Computed values

## NiAs-type SnCu (P63/mmc)
PBEsol results
remark: without LO-TO splitting
highest optical phonon frequency at Γ: 236 1/cm

## KRbN2F (C2/m, no. 12)
PET-MAD-S 1.6 (machine-learned potential) results
volume per atom: 19.9 Å³ per atom

## Ba-Sr-Pd-Zn compound BaSrPdZn (R3m, no. 160)
rev-vdW-DF2 results
volume per atom: 34.9 Å³ per atom

## Mg2BeCd3Te6 (P3m1)
r2SCAN results
unit cell dimension a: 4.508 Å
cell length c: 22.30 Å
calculated density: 4.910 g/cm³
avg. NN distance r_NN: 2.728 Å

## wurtzite ZnSe (P63mc), +2% uniaxial strain along [1-100]
PET-MAD-S 1.6 (machine-learned potential) results
volume per atom: 23.0 Å³ per atom
experiment: unstrained ZnSe (P63mc): volume = 22.39 Å³/atom (diffraction)

## In3P2Sb (Cm, no. 8)
PBEsol results
remark: without LO-TO splitting
highest optical phonon frequency at Γ: 311 1/cm
experiment: In3P2Sb (alloy, F-43m): highest zone-centre phonon = 295 cm⁻¹ (film, room-temperature Raman scattering)

## ordered InP0.2As0.4Sb0.4 (Imm2, no. 44)
r2SCAN results
lowest zone-centre optic mode frequency (negative when imaginary): 40.13 1/cm
lattice thermal conductivity at 300 K, averaged over x, y and z: 11.84 W/m-K
direction-averaged lattice contribution to the thermal conductivity at 300 K with every element isotopically pure: 11.87 W/m-K

## strontium aluminum phosphide SrAl2P2 (P6_3/mmc, no. 194)
PBEsol results
elastic stiffness coefficient c44: 41.22 GPa
Hill-averaged Poisson ratio: 0.232
longitudinal sound velocity v_l (polycrystalline): 6.481 km/s
transverse sound velocity v_t of the polycrystalline aggregate: 3.829 km/s
Debye temperature (elastic): 448.1 K

## calcium titanium nickel arsenide CaTiNiAs2 (I-4m2, no. 119)
r2SCAN results
computed bandgap energy: 0.00 eV

## KSeO2F (potassium fluoroselenite) (P2_1/m, no. 11)
RS-DDH results
computed bandgap energy: 6.64 eV

## strontium gallium aluminum sulfide SrGaAlS4 (P4/nbm, no. 125)
HSE06 results
bulk modulus B_0: 36 GPa

## CsIrS2 (P63/mmc)
PBEsol results
lowest zone-centre optic mode frequency (negative when imaginary): 40.86 1/cm
average electronic part of the relative permittivity: 9.688
isotropically averaged refractive index n(λ → ∞): 3.113

## MgZnTe2 (P-31m)
WC results
computed bandgap energy: 0.00 eV

## Ta-Zn-Ga-Mg compound TaZnGaMg (I-4m2, no. 119)
HSE06 results
E_f: 0.15 eV/atom

## lanthanum platinum germanide LaPt2Ge2 (I4/mmm, no. 139), cell parameters taken from LaNi2Ge2
r2SCAN results
out-of-plane (c-axis) ρλ product: 8.949 10⁻¹⁶ Ω m²

## Ni-Pt-Au compound NiPtAu2 (P2/m, no. 10)
r²SCAN+rVV10 results
average DOS within approximately ±0.4 eV of the Fermi level: 0.652 states/eV per atom
spin polarization P close to the Fermi level: -49.57 %
maximum site-projected spin moment: 0.969 μ_B
energy relative to the composition-weighted average of PtAu and NiAu in their R-3m forms: -19.16 meV atom⁻¹